First-principles data

Formula & Space group & measured & Method & Volume per atom [Å³ per atom] \\
\hline
Cd4 Hg1 Se4 Te4 Zn3 & Cm, monoclinic & - & PBEsol & 29 \\
Cr1 Mo2 W1 & P4mm, tetragonal & - & PET-OMat-S (machine-learned potential) & 15 \\
trivanadium tetrasulfide & P6$_3$/m, hexagonal & volume = 16.99 Å³/atom (295 K, diffraction) & PET-OMat-S (machine-learned potential) & 17 \\
Ga1 In1 P1 Sb1 & P3m1, trigonal & - & PET-OMat-S (machine-learned potential) & 28 \\